DFT results

Li<sub>5</sub>Sb [#155] by WC => electronic density of states near the Fermi level (within about 0.2 eV) 0.397 states/eV per atom
VSSe, sheet by BLYP (remark: doubtful) => electron affinity (EA) 5.38 eV
Al<sub>4</sub>P<sub>3</sub>As [#121], -1% biaxial strain parallel to (001) by HSE06@PBE => theoretical E<sub>g</sub>^dir 2.244 eV
NaScO2 [I41/amd], at 1.5 GPa by HSE06 => theoretical E<sub>g</sub>^dir 5.331 eV
Nb2MnSi6 [C222], +1% biaxial strain in the (001) plane by MACE-MPA-0 (machine-learned potential) => strain energy 2.565 meV atom⁻¹, average in-plane stress (tensile positive) 2.890 GPa
orthorhombic NiGe [#62] by TPSS (remark: doubtful: it includes the strain energy of another functional's geometry) => E<sub>f</sub> -0.34 eV atom⁻¹
WTiSi2 [P-6m2] by LDA => E<sub>f</sub> -0.35 eV atom⁻¹
SiSn [#221] by PET-OMat-S (machine-learned potential) => volume per atom 21.5 Å^3/atom
MgCd<sub>3</sub>S<sub>2</sub>Se<sub>2</sub> [#156] by PET-OMAD-S (machine-learned potential) => bulk modulus B 53 GPa
LaGaSe3 [Imma] by PET-OMAD-S (machine-learned potential) (remark: without LO-TO splitting) => maximum zone-center phonon frequency (no LO-TO splitting) 213 cm-1
Bi<sub>3</sub>SbTe<sub>6</sub> [#160] by r2SCAN (remark: doubtful: it includes the strain energy of another functional's geometry) => E<sub>f</sub> -0.22 eV atom⁻¹
AlBNSb [R3m] by PET-MAD-S 1.6 (machine-learned potential) => softest optical mode frequency at q = 0 (negative if unstable) 50.08 cm-1
LuYNi<sub>2</sub>In [#38], +2% biaxial strain parallel to (100) by PBEsol => theoretical E<sub>g</sub> 0.00 eV
SiO<sub>2</sub> [#33], [001] axis strained uniaxially by +1.5% by PBE (remark: doubtful) => directional harmonic mean hole mass ⟨1/m<sub>h</sub>*⟩⁻¹ 3.140 m0
Rh<sub>3</sub>CoO<sub>6</sub> [#38] by PBE+U => maximum site-projected spin moment 2.660 Bohr magnetons
A15 V<sub>3</sub>Si [#223], +1.5% biaxial strain parallel to (001) by r2SCAN => volume per atom 13.0 Å^3/atom [lab value: unstrained V3Si (Pm-3n): volume 13.03 Å³/atom (diffraction)]